crystal	space group	system	functional	remark	result	observed
Ru (0001), bare	-	(cyclopentadienyl)tris(dimethylamido)hafnium adsorbed on a full inhibitor layer of CF3COOH (bound by CF3COOH → C2O2F3* + ½ H2; 6.3 per nm²), less one molecule per cell,, lateral cell area 1.57 nm², under 10 Pa of gas	transition-state theory on rev-vdW-DF2//r2SCAN+rVV10	not checked against measurements; the adsorbed precursor is ionized, so this holds only at about one per cell; with estimated vibrations	log10(equilibrium coverage) of the molecularly adsorbed species at 250 °C, as a fraction of sites and with reactions neglected -8.6	-
gas-phase dissociative ionization e⁻ + HfCl2(NEt2) → HfCl2⁺ + NEt2 + 2 e⁻	-	-	ωB97M-V//ωB97X-D3(BJ)	not checked against measurements	0 K thermochemical limit for the reaction 11.58 eV	-
C2H4 on the (111) surface of molybdenum	-	-	r2SCAN+rVV10//rev-vdW-DF2	the same calculation in rev-vdW-DF2 missed its lab check on binding energies	G_ads (harmonic), 10 Pa, 200 °C -0.62 eV; G_ads (harmonic), 10 Pa, 300 °C -0.37 eV; G_ads (harmonic), 10 Pa, 400 °C -0.13 eV	-
B at a subsurface interstitial site of Al(111)	-	2.0 boron atoms per nm², in the most stable of the sites lying 2.15 to 4.3 Å under the surface	rev-vdW-DF2	-	maximum displacement of the host atoms 0.16 angstrom; lattice distortion energy of the host 0.41 eV	-
amorphous Si3N4 with 4.3 NH2 and 4.3 NH per 100 Å² of surface	-	reaction N-H* + HfCpCl3 → N-Hf(C5H5)Cl2* + HCl (HfCpCl3 = trichloro(cyclopentadienyl)hafnium) at a full inhibitor layer of acetylacetone (enol) (bound by Hacac + NH2* → C5H7O2* + NH3; 3.4 per nm²), lateral cell area 1.16 nm², under 10 Pa of gas	transition-state theory on ωB97M-V//r2SCAN+rVV10	not checked against measurements; from a constrained structure, not a true saddle; its edge-sharing tetrahedra may be unusually reactive; one patch of a glass that a learned potential made; the slab has a lower form; with estimated vibrations	lg(k/s⁻¹) for the reaction starting from the adsorbed state, 250 °C -45.2	-
metallic lead	Fm-3m	-	RPBE	not checked against measurements; the lattice has imaginary phonons at 295 K in one or more functionals	electron-phonon coupling constant λ 1.25; λ_tr 1.07; logarithmically averaged phonon energy ħω_log 4.94 meV	electron–phonon coupling constant 1.55 (inversion of superconducting tunnelling spectra)
HfO2/SiO2 on (001) Si0.75Ge0.25 coherently strained to silicon	-	Si atom (bonded to 1 H at 1.46 Å and 3 O at 1.61 to 1.62 Å; bonded to the added H; 2.9 Å into the amorphous SiO2 from the SiO2/HfO2 interface nearest the channel's upper face) at interstitial H (charge -1; 2.2 Å into the amorphous SiO2 from the Si0.75Ge0.25/SiO2 interface at the channel's upper face) in a stack	HSE06 hybrid DFT	one small model of the interface; the alloy is an ordered stand-in; includes a wider rearrangement of the stack; atoms move off their sites	q_Si (IAO, ground state) 1.56 e	-
Si(111) with all top-layer Si atoms singly H-terminated	-	reaction Si-H* + MgCp2 → Si-Mg(C5H5)* + CpH (ligand exchange on a hydrogen-ended surface), periodic cell with a 1.15 nm² cross section	RPBE//r2SCAN+rVV10	not checked against measurements	barrier height ΔE‡ referenced to the adsorbed reactant state 1.84 eV; relative energy of the TS (separated reactants = 0) 2.11 eV; reverse barrier from the adsorbed products 1.21 eV; overall activation energy (maximum energy increase from any state to any later state, including desorption) 2.11 eV	-
vapor-phase conversion of SiCl4 and SiH2I2 into SiCl3I and SiH2ClI by exchange of ligands	-	-	ωB97M-V//ωB97X-D3(BJ)	-	Eckart tunneling correction factor for the highest transition state at 100 °C 1; Eckart tunneling correction factor for the highest transition state at 200 °C 1; Eckart tunneling correction factor for the highest transition state at 300 °C 1; Eckart tunneling correction factor for the highest transition state at 400 °C 1	-
H-terminated 4H-SiC(0001)	-	neutral P atom on Si's site, 0.98 nm² slab cell	HSE06-D3(BJ)//r2SCAN+rVV10	r2SCAN+rVV10 missed its lab check; its electronic state is in doubt	segregation energy from the fifth atomic layer to the top atomic layer (negative if favourable) -0.22 eV; energy of segregation to atomic layer 3 from atomic layer 5 (negative values favor segregation) -0.02 eV; segregation energy from the fifth atomic layer to the top atomic layer, with that site's H gone to the gas as ½ H2 (negative if favourable) -1.23 eV	-
Al-terminated γ-TiAl(110) with one Al atom replaced by B at a depth of 5.5 Å	-	indices given with respect to the four-atom unit cell	rev-vdW-DF2	-	height h of B above the top atoms of the bare surface -5.57 angstrom; B displacement from the ideal lattice site 0.02 angstrom; nearest-neighbor B–Ti distance 2.69 angstrom; nearest-neighbor B–Al distance 2.74 angstrom; Bader charge on B -1.43 e; maximum displacement of the host atoms 0.16 angstrom	-
Si at the coherent interface of Rh(111) with Ru(0001)	-	one solute atom per 0.75 nm², matched at 1:1 surface cells, rotated by 0°, Ru strained by -0.6% and -0.6%	RPBE	the same calculation in r2SCAN missed its lab check; an idealized interface, with no sites tried inside the Ru; the conductor would break within itself first	Rice-Wang embrittlement energy per solute atom, signed negative for embrittlers and positive for cohesion enhancers, solute ending up on the Ru fracture surface 0.38 eV	-
amorphous InGaZnO4	-	O atom (bonded to 2 Ga and 1 Zn; 3.42 Å from the defect) at interstitial H (charge +1; as a hydroxyl; nearest metals Ga at 2.6 Å, In at 2.6 Å, Zn at 2.6 Å, Zn at 2.9 Å and Ga at 3.2 Å)	r2SCAN meta-GGA	such values missed their lab check; a learned potential made the glass; includes a lasting rearrangement of the glass	C_Q (e²qQ/h) of ¹⁷O 5.07 MHz; η (EFG) 0.73	-
gold	Fm-3m	freestanding 0.71-nm-thick (111)-oriented thin film, conduction along [1-21] at 300 K, 3 atomic planes thick	PBEsol + non-self-consistent spin-orbit coupling on rescaled r2SCAN geometries	not checked against measurements	G_ball/W (ΔE_F = -0.2 eV) 7.84 G₀/nm; G_ball/W (ΔE_F = -0.1 eV) 8.22 G₀/nm; G_ball/W (ΔE_F = +0.1 eV) 8.50 G₀/nm; G_ball/W (ΔE_F = +0.2 eV) 8.43 G₀/nm	-
H-containing amorphous SiOCN (11 at.% H, simulated as Si40O40N18C10H14)	-	reaction Si-O + NH3 → Si-NH2 + H-O of one molecule with one Si-O bond, at one 1.68 Å bond picked for a low transition state, with the attacked Si bonded to 2 O, 1 N and 1 C, and the leaving O to 2 Si at an angle of 153° to the bond, with the molecule beside it, before it reacts	r2SCAN+rVV10	the glass is a bond-switching model; other bonds change too	net Bader charge of the silicon atom under attack 3.02 e; QTAIM charge of the leaving O atom -1.64 e; Bader charge of the molecule-derived N -1.37 e; Bader charge of the transferred hydrogen 0.47 e	-
the gas-phase reaction Al(acac)Cl2 → AlCl2 + acac	-	acac: acetylacetonate	ωB97M-V//PBE0-D3(BJ)	not checked against measurements	ΔH_rxn at 298 K 590.9 kJ/mol	-
one Co atom on freestanding single-layer graphene hosting a DV(555-777) defect	-	-	r2SCAN+rVV10	this method missed its lab check	binding energy at the most stable site, relative to the free atom (positive = bound) 2.15 eV; saddle-point energy for passing through, measured from the free-atom limit -0.21 eV; adsorption energy at the most stable site relative to bulk Co, negative if more stable than the bulk 2.75 eV; relative energy of the pass-through transition state (zero: Co atom in its bulk) 4.69 eV; energy at the global minimum site vs. adatom on the pristine sheet -1.32 eV; relative energy of the pass-through transition state (zero: adatom on pristine sheet) 0.62 eV	-
α-MoO3	Pnma	interstitial K	r2SCAN+rVV10 with HSE06 band edges	a lower state may be missing; a further charge may be stable	highest stable charge state 1 e; q_min (lowest stable charge state) 0.00 e	-
bare TiN(100) surface	-	isopropoxodimethylaluminium adsorbed, lateral cell area: 1.16 nm²	r2SCAN+rVV10	-	adsorption-induced change in cell dipole moment, positive with the positive end outward 0.03 e Å; work function change upon adsorption -0.08 eV; zero-point vibrational energy correction to E_ads 0.05 eV; entropy change upon adsorption within the harmonic approximation, T = 250 °C, p = 1 bar -236 J/(mol K)	-
H-covered 2×2 In0.25Ga0.75N(0001) with adsorbed N adatoms	-	reaction Mg(C5H5)2(g) + H* → MgC5H5* + C5H6(g) (exchange with a surface group; the molecule's C atom bonds to the surface group's H atom, and the rest of the molecule stays on the surface) at a surface N adatom, 1.11 nm² slab cell	HSE06-D3(BJ)//r2SCAN+rVV10	not checked against measurements; one random arrangement of the alloy	adsorption energy before reaction (negative if bound) -1.81 eV; reaction energy after desorption of the gaseous product, relative to the separated reactants 0.58 eV; reaction energy from separated reactants to adsorbed products, before desorption -0.26 eV; E_des (product) 0.84 eV	-
vapor-phase conversion of SiH2Cl2 and Zn(C2H5)2 into SiH2ClCH2CH3 and Zn(C2H5)Cl by exchange of ligands	-	-	PW6B95-D3(BJ)//ωB97X-D3(BJ)	not checked against measurements	heat of reaction ΔH at 298 K -83.7 kJ/mol	-
non-crystalline In-Ga oxide of metal composition In:Ga = 3:1	-	O atom (bonded to 4 In; 2.75 Å from the defect) at an O vacancy (charge +2; the missing O was bonded to 4 In; nearest metals In at 2.4 Å, In at 2.5 Å, In at 2.6 Å, In at 3.1 Å and In at 3.2 Å)	HSE06 on r2SCAN geometries	such values missed their lab check; a learned potential made the glass; includes a lasting rearrangement of the glass	C_Q (e²qQ/h) of ¹⁷O 3.58 MHz	-
O2 molecule at an interstitial site in amorphous InGaZnO with an In:Ga:Zn ratio of 3:1:2	-	charge -1, as a superoxide ion, with O bonded to Zn at 2.23 Å, In at 2.46 Å, and O bonded to Ga at 2.08 Å	r2SCAN meta-GGA	a learned potential made the glass	internuclear separation of the bonded O–O pair 1.331 angstrom; highest harmonic LVM wavenumber of the defect in a rigid host 1131 cm⁻¹; mean Bader charge on those oxygen atoms -0.42 e	-
the aqueous cleavage of the Ge-H bond of Ge(GeH3)F2-H (a cluster model of germanium) by HF	-	3 further explicit waters, etchant at 1 mol/L, associative path	LC-ωPBE-D3(BJ)/SMD//B3LYP-D4	this method missed its lab check; the change with temperature is unreliable; ωB97M-V's barriers for Ge and SiGe are far above those from measured etch rates	log10(k_Eyring/s⁻¹) per bond at 80 °C with 1 mol/L etchant -6.9	-